| compound | space group | case | expt. | theory | volume [Å³/atom] |
|---|---|---|---|---|---|
| Hf6AlSiC4 | P-6m2 | - | - | DFT-LDA | 14.3 |
| LiH<sub>2</sub>N | P4<sub>2</sub>/ncm | - | LiH2N (I-4): volume 8.15 Å³/atom (diffraction) | PBE+D3 | 6.9 |
| lithium bismuth iodide (LiBiI<sub>4</sub>) | Imma | +0.5% biaxial strain in the (001) plane | - | r²SCAN | 39.4 |
| bismuth chloride (BiCl<sub>3</sub>) | P-31m | - | BiCl3 (Pna21): volume 27.58 Å³/atom (diffraction) | PET-OMAD-S+D3(BJ) (machine-learned potential) | 28.8 |
| Al<sub>4</sub>SeS<sub>3</sub> | P-3m1 | P-3m1 order with 0% unlike pairs | - | RPBE+D3 | 22.8 |
| yttrium indium nitride (YIn<sub>2</sub>N<sub>3</sub>) | Immm | -0.8% biaxial strain in the (001) plane | - | PET-OMat-S (machine-learned potential) | 13.5 |
| Zn<sub>2</sub>AsI | P-6m2 | at 1 GPa | - | GGA-PBEsol | 21.4 |
| K2PbBrF6 | Fm-3m | - | - | PET-MAD-S 1.6 (machine-learned potential) | 22.7 |
| hafnium zirconium sulfide (Hf<sub>3</sub>ZrS<sub>8</sub>) | C2/m | - | - | PET-OMat-S+D3(BJ) (machine-learned potential) | 21.6 |
| Cd<sub>3</sub>NSb | Pmmm | - | - | GGA-PBE | 22.3 |
| mercury manganese telluride (HgMnTe<sub>2</sub>) | Cm | - | - | GGA-PBEsol | 31.6 |
| Fe4GeSi3 | R3 | +1% biaxial strain in the (0001) plane | - | GGA-PBEsol | 11.2 |
| cobalt zinc oxide (CoZnO<sub>3</sub>) | R-3 | - | - | MACE-MPA-0 (machine-learned potential) | 9.7 |
| hafnium niobium nitride (HfNbN<sub>2</sub>) | P-6m2 | - | - | r²SCAN | 11.1 |
| HfSiO4 | Cmmm | - | HfSiO4 (I41/amd): volume 10.73 Å³/atom (diffraction) | GGA-PBE | 10.3 |
| BaPbTi2O6 | Fm-3m | - | - | GGA-PBEsol | 12.4 |